Simulation summary

We ran SevenNet-0 (machine-learned potential) on Ti3Ir (space group Fm-3m) (remark: not the ground state) and found that its volume is 15.8 Å³/atom. As measured, Ti3Ir (Pm-3n) has a volume of 15.71 Å³/atom (diffraction).

We ran DFT-LDA on cubic perovskite barium metatitanate and found that its mean electron mass is 0.55 m_e. As measured, BaTiO3 (P4mm) has an electron mass of 6.5 m_e (n-type).

When titanium vanadium oxide (TiVO₃) (space group #221) is calculated with HSE06 hybrid DFT (remark: not the ground state), the density of states within about 0.2 eV of the Fermi level is 0.166 states/eV per atom, the spin polarisation near the Fermi level is 99.98 % and the largest spin moment on one atom is 1.685 μB.

When Mn₂Sn intermetallic (space group #189) (AFM, alternating (0001) planes) is calculated with DFT (PBEsol), the volume is 15.8 Å³/atom. As measured, Mn2Sn (P63/mmc) has a volume of 15.48 Å³/atom (diffraction).

When hafnium zirconium platinum selenide (HfZr₂PtSe₈) (space group #10) is calculated with HSE06+D3(BJ), the computed band gap is 1.03 eV.

We ran r2SCAN meta-GGA on lanthanum lead titanium oxide (La₂PbTiO₆) (space group #146) and found that its onset of strong absorption (10 per μm) is 2.959 eV, its reflectance at 589 nm is 18.36 %, its refractive index at 589 nm is 2.499, its extinction coefficient at 589 nm is 0.000, its refractive index at 193 nm is 2.237 and its extinction coefficient at 193 nm is 1.399.

When Ag₃PSe₄ (space group #31) ((100)-plane biaxial strain: -0.8%) is calculated with DFT (PBEsol), the volume is 23.1 Å³/atom.

We ran HSE06 hybrid DFT on BeCuGaSe3 (space group Cc) (+0.5% biaxial strain in the (001) plane) and found that its lattice constant a is 6.714 Å, its lattice constant b is 11.63 Å, its lattice constant c is 6.660 Å, its density is 5.138 g/cm³, its mean distance to the nearest neighbour is 2.286 Å and its shortest distance from Be to its first shell of neighbours is 2.201 Å.

When ZnSnSSe (space group #186) is calculated with vdW-DF-cx, the mean electron mass is 0.43 m_e.

We ran optB86b-vdW on Rh₂CoPb intermetallic (space group #139) (shear strain of +4.5% between the [001] and [100] directions) and found that its net moment is 0.53 μB/atom.

When Ge₂H₆O₂S (space group #63) (uniaxially strained by -0.75% along [010]) is calculated with TPSS, the mean electron mass is 0.82 m_e.

We ran r²SCAN+D3(BJ) on InGaAl4Se6 (space group Cm) (+2.25% shear strain between [010] and [001]) (remark: doubtful) and found that its mean electron mass is 0.53 m_e.

We ran DFT-LDA on Mg₂Y₃Tl intermetallic (space group #164) and found that its energy of formation is -0.28 eV/atom.

We ran DFT (PBEsol) on Eu₂H₃Cl (space group #164) ((0001)-plane biaxial strain: +0.8%) and found that its computed band gap is 0.00 eV.

When sodium molybdenum oxide (Na₃MoO₄) (space group #121) is calculated with HSE06 hybrid DFT, the net moment is 0.12 μB/atom.

We ran r2SCAN meta-GGA on Rb2SrSn2S4 (space group C2/m) and found that its mean electron mass is 0.42 m_e.

When fluorite-type plumbic oxide (under 3 GPa) is calculated with DFT (PBEsol), the volume is 12.4 Å³/atom. When PbO2 (P42/mnm) at ambient pressure is measured, the volume is 13.88 Å³/atom (diffraction).

We ran DFT-LDA on Bi₂OS₂ (space group #129) and found that its hole mass (harmonic mean over directions) is 0.223 m_e.

When Ag4Zn2TiGeS8 (space group C2) (on the lattice of Ag4Zn2TiGeSe8) is calculated with r2SCAN meta-GGA, the hole mass (harmonic mean over directions) is 1.356 m_e.

When CF₅NS₂ (space group #2) ((100)-plane biaxial strain: -1%) is calculated with rev-vdW-DF2, the mean electron mass is 2.79 m_e.

We ran HSE06 hybrid DFT on trirutile Ta₂VO₆ ((100)-plane biaxial strain: +1%) (remark: not the ground state) and found that its net moment is 0.33 μB/atom.

When cesium erbium telluride (CsErTe₂) (space group #166) is calculated with MACE-MPA-0 (machine-learned potential), the elastic constant C44 is 14.52 GPa, the Poisson's ratio (Hill average) is 0.252, the longitudinal speed of sound in a polycrystal is 2.812 km/s, the transverse speed of sound in a polycrystal is 1.620 km/s and the elastic Debye temperature is 156.9 K.

When Ag₂Ir₅ intermetallic (space group #139) is calculated with r²SCAN+rVV10, the computed band gap is 0.00 eV.

We ran PBEsol+DMFT on Nb4Ni (space group Fmmm) and found that its largest lasting moment of a d shell in the paramagnet is 0.110 μB, its largest instantaneous moment of a d shell is 1.743 μB and its mass enhancement of the quasiparticles is 1.159.